Formula	Space group	Case	Functional	Result	observed
CsTaOBr4	C2	-	SevenNet-0 (machine-learned potential)	formation energy -1.7 eV per atom	-
L21 VFe2Ga	-	-	DFT (LDA)	density of states within about 0.2 eV of the Fermi level 0.170 states/eV per atom; mean Fermi velocity 2.242 10⁵ m/s	-
W2Mo2Si7Ge	I4mm	-	r2SCAN+SOC	volume 14 Å³ per atom	-
SrIrCuZn	R3m	-0.5% uniaxial strain along [1-100]	DFT (PBEsol)	density of states within about 0.2 eV of the Fermi level 0.449 states/eV per atom; mean Fermi velocity 4.779 10⁵ m/s; energy relative to the unstrained cell 0.218 meV/atom; uniaxial stress, positive in tension -0.687 GPa	-
tetragonal barium tungstate	-	-3% biaxial strain in the (001) plane	DFT (r2SCAN)	lowest optical phonon at the zone centre (negative if imaginary) 56.56 cm⁻¹; mean electronic relative permittivity 3.315; long-wavelength refractive index (mean over directions) 1.821; birefringence (extraordinary less ordinary index) 0.002	unstrained BaWO4 (I41/a): refractive index 1.84
Rh5Cd	P4/mmm	+2.4% uniaxial strain along [110], other dimensions held	DFT (r2SCAN)	mean distance to the nearest neighbour 2.674 Å; shortest distance from Rh to its first shell of neighbours 2.642 Å; longest distance from Rh to its first shell of neighbours 2.916 Å	-
AgAlTe2O8	C2/m	-	MACE-MPA-0 (machine-learned potential)	formation energy -1.3 eV per atom	-
Cu2Ga2Se3S	C2	at 2 GPa	DFT (r2SCAN)	volume 20 Å³ per atom	-
Sc2Pd2PBiO2	P4mm	-	DFT (PBEsol)	volume 17 Å³ per atom	-
Pb3MgS3Se	R3m	-	HISS	calculated band gap 0.9 eV	-
In3Al2As2P3	Imm2	-	r2SCAN+D3(BJ)	calculated smallest direct gap 1.313 eV	-
Ti4Zn	I4/mmm	-2.4% biaxial strain in the (100) plane	HSEsol	volume 16 Å³ per atom	-